First-principles data

At the HSE06, on the structure from r2SCAN+U, of the electrons alone, at long wavelengths level, GaMoO4 (I41md) shows a birefringence of 0.071 and a refraction index of 2.303. At the r2SCAN+U level, MgMn3Cr8O16 (P-4m2) shows a computed energy band gap of 2.8 eV. At the DFT-r2SCAN level, TbCo4Ga (Cmmm) (remark: 4f moments left out) shows a largest site-resolved magnetic moment of 1.87 μ_B, a μ_0M_s of 0.00 T, an absolute value of the spin polarization at EF of 0.00 % and an energy advantage of parallel spin alignment over the best alternative arrangement of -25 meV per magnetic atom. As measured, TbCo4Ga (alloy, P6/mmm) has a saturation moment per atom of 0.6667 μB (4 K, magnetisation to 9 T). According to perturbation theory (r2SCAN), Li2Se3Si (Cmc21) has an AMSET input high-frequency relative permittivity of 4.7. According to DFT-r2SCAN, Al2CaO4 (P21) has a formation enthalpy of -3.3 eV atom⁻¹. As measured, Al2CaO4 (P21/c) has a formation enthalpy of -2323 kJ/mol, or -3.4394 eV/atom (298 K). According to r2SCAN+rVV10, ordered In0.75Ga0.25Sb (P-43m) has a volume of 32 Å^3/atom. According to r2SCAN with the gap of HSE06, with independent particles, F6VZr (Fm-3m) has an imaginary part of the film's refractive index at 365 nm of 0.93 and a Re(ñ) of the film at 365 nm of 2.06. At the DFT-PBEsol level, VMo2C2 (R-3m) shows a phonon-limited electrical resistivity at 300 K in the lowest-resistivity direction of 20.84 μΩ cm, a ρ_max/ρ_min over crystal directions of 1.93, a phonon-limited electrical resistivity at 77 K from the Ziman formula of 2.42 μΩ cm, a temperature coefficient of resistivity (TCR) due to electron-phonon scattering at 300 K of 0.420 % per K, a Drude transport lifetime τtr at T = 300 K of 7.6 fs and a DFT-PBEsol intraband plasma frequency of 5.10 eV. At the r2SCAN+rVV10 level, HgPd2Te3 (P-3m1) shows a computed energy band gap of 0.0 eV. At the the bands' velocities (r2SCAN, with PBEsol's spin-orbit correction) level, HfCuSiAs (P4/nmm) shows a ħω_p (r2SCAN, incl. any SOC correction) of 3.47 eV. At the DFT-HSE06 level, YAg3Se3 (P-31m) shows an electronic dielectric constant of 7.61, a lowest optical phonon frequency ω_opt(Γ) of 34 cm-1 and a highest optical phonon frequency for q → 0 including the nonanalytic term of 204 cm-1. According to a photodiode's simulation (drift-diffusion, with HSE06's gap and AMSET on r2SCAN's bands), B4Ba7S13 (C2/c) has a photodiode 3 dB bandwidth of 0.03 GHz, a bandwidth-efficiency product of 0.01 GHz, a saturation current density J_sat of 6.4 A/cm² and a quantum efficiency at a wavelength of 355 nm of 32 %. At the anisotropic Eliashberg theory in r2SCAN level, Ga8Ho3Pd3 (Immm) shows an anisotropic Eliashberg Tc (r2SCAN) of 0.1 K. At the DFT-r2SCAN level, the (103) surface of Sr2GaSbO6 (I4/m) (remark: may be polar) shows a surface formation energy of 1.4 J/m^2. At the DFT-r2SCAN level, Sc3Sb2Se (Immm) shows a spectral bandwidth of optical hyperbolicity of 0.00 eV, a C* value in CIELAB colour space of 1, a L* of 69, a red–green coordinate a* of 0.00, a color coordinate b* of -1 and a lowest of the three principal plasma energies of 3.54 eV. According to G0W0@r2SCAN, Ag2Br3 (R-3c) has an electron λ_inel (5 eV, G₀W₀) of 0.73 nm, a hot-hole lifetime at 2 eV (G0W0) of 1.1 fs and a hole λ_inel (2 eV, G₀W₀) of 0.2 nm. According to DFT-r2SCAN, Ca4HgSe5 (R3m) has a D_calc of 3.68 g/cm^3, an energy relative to competing phases of 264 meV/atom and a cohesive energy per atom of 3.79 eV atom⁻¹. According to r2SCAN+rVV10, BeTe2Zn (I-42d) has a shear modulus of 33 GPa and a Young's modulus (Y) of 83 GPa. According to r2SCAN+rVV10, S2Sc3Se2 (C2/m) has a formation enthalpy of -2.1 eV atom⁻¹. At the DFT-r2SCAN level, LiO2Ti (I41/amd) shows a net magnetization of 0.0 μB per atom. At the DFT-r2SCAN level, a (111) slab of CsTbTe4 (P4/nbm) shows a surface formation energy of 0.3 J/m^2. At the r2SCAN, from the Fermi surface level, CuLi2Sn (F-43m) shows a mean free-carrier plasma frequency ωpl of 6.87 eV. According to DFT-r2SCAN, FeGeTa (Pnma) has a volume of 15 Å^3/atom. According to r2SCAN+rVV10, harmonic, BaAg4Te3 (Cmcm) (element: Te) has a r2SCAN frequency of the lowest optical mode at Γ (negative values denote imaginary frequencies) of 13 cm-1, a highest Γ-point phonon frequency without LO-TO splitting (r2SCAN) of 145 cm-1, a lowest r2SCAN phonon frequency at zone-boundary points q = G/2 (negative if imaginary) of 7 cm-1, a most negative vibrational frequency with the r2SCAN meta-GGA (0 if all frequencies are real) of 0 cm-1, a maximum phonon energy ħω_max (r²SCAN) of 145 cm-1 and an average phonon frequency ⟨ω⟩ calculated with r2SCAN of 81 cm-1.